formula; space group; system; theory; remark; result; measured
Cu2 Te1(001); C2/m; Te termination above Cu; r2SCAN+rVV10; -; outer atoms move out from slab middle (Te) 0.00 Å; -
Al1 B1 Cu2 Se4(102); I4̄; Se termination above Cu₂AlBSe₂, from the bulk band edges; r²SCAN; -; ionization potential 5.31 eV; -
rhombohedral LaGaO₃; R3̄c; Ni-for-Ga substitution, in the growth limit that most favours this defect; r2SCAN with HSE06 band edges; further charges may be stable; "formation energy with Fermi level at valence band top (charge +3) -1.73 eV; formation energy with Fermi level at valence band top (charge +1) -1.48 eV; formation energy with Fermi level at valence band top (charge 0) 0.45 eV; formation energy with Fermi level at valence band top (charge -1) 2.48 eV; formation energy with Fermi level at valence band top (charge -2) 8.01 eV; formation energy with Fermi level at valence band top (charge -3) 12.95 eV"; -
Hf1 O4 Si1; I4₁/amd; Si-on-Hf antisite defect next to a vacant Hf site; r²SCAN; Si_Hf–v_Hf(-4) may not be converged; metastable transition level above valence band (-3/-4) 1.10 eV; -
O8 P2 Sr1 V1(101); C2/m; 2 O termination above 2 O and P; r2SCAN+U; -; outer atoms move out from slab middle (O) -0.17 Å; -
N8 O6 P6 Sr3; P3̄; F-for-O substitution; r2SCAN with HSE06 band edges; further charges may be stable; emission width at 300 K (electron capture at charge 0) 0.89 eV; -
chalcopyrite BeGeP₂(101); -; half a plane of P termination above Be, from the bulk band edges; HSE; -; electron affinity 3.68 eV; -
Ga1 Te1 Y2(111); Cmcm; YGa termination above Y; r2SCAN+rVV10; -; tensile surface stress averaged over directions 1.1 N/m; -
Cr1 F6 Nb1; I4/mmm; -; r2SCAN+U; -; volume 17.2 Å³ per atom; volume = 16.22 Å³/atom (293 K, diffraction)
Bi14 Mo5 O36(100); C2; BiO termination above O, from the bulk band edges; HSE; -; electron affinity 3.13 eV; -
α-SnSe(011); Pnma; Sn termination above Se, from the bulk band edges; HSE; -; ionization potential 4.83 eV; SnSe (orthorhombic (GeS-type, Pnma)): ionisation energy = 4.92 eV ((100) face, XPS secondary cut-off)
ordered InAs₀.₇₅P₀.₂₅; Pmm2; vacant P site, in the growth limit that most favours this defect; r2SCAN+rVV10 with HSE06 band edges; -; formation energy with Fermi level in mid gap 2.05 eV; -
La6 O2 Sn3(103); I4/mmm; Sn termination above 2 La; r²SCAN; -; outer atoms move out from slab middle (Sn) -0.28 Å; -
As1 N1 Sr2 Zn1(100); P2₁/m; SrN termination above Sr, from the bulk band edges; r²SCAN; -; electron affinity 1.14 eV; -
Ag3 As2 K3; R3̄m; H at an interstitial site; r2SCAN+rVV10 with HSE06 band edges; -; "transition level above valence band (+1/-1) 1.20 eV; transition level below conduction band (+1/-1) 0.44 eV"; -
Mg3 O1 Sc6(101̄1); R3̄m; ScMg₂ termination above 2 Sc; r²SCAN; -; work function 3.60 eV; -